{"compound": "rhombohedral WMnKF6", "space_group": "R3", "method": "PBE", "μ_0M (PBE) [T]": 0.16}
{"compound": "(NH4)2NaInF6", "space_group": "Fm-3m", "method": "r2SCAN", "cell volume per atom [Å³ per atom]": 8.8}
{"compound": "triclinic ThFeI5Br", "space_group": "P-1", "method": "r²SCAN+U", "ρ_calc [g cm⁻³]": 4.42, "energy above the convex hull of competing phases [meV atom⁻¹]": 46}
{"compound": "Bi2ZnO6", "space_group": "P42/mnm", "method": "LDA", "magnetic moment per atom [μ_B/atom]": 0.00}
{"compound": "tetragonal NiLaBaO4", "space_group": "I4mm", "method": "r²SCAN+rVV10", "cell volume per atom [Å³ per atom]": 13.6}
{"compound": "rhombohedral LuHBr2", "space_group": "R3m", "method": "HSE06", "theoretical band gap [eV]": 4.64}
{"compound": "LiBa2PtO6", "space_group": "Fm-3m", "method": "r2SCAN", "cell volume per atom [Å³ per atom]": 13.4}
{"compound": "monoclinic V6O13 (hexavanadium tridecaoxide)", "space_group": "C2/m", "method": "PBE", "cell volume per atom [Å³ per atom]": 11.6, "expt.": "volume = 11.49 Å³/atom (diffraction)"}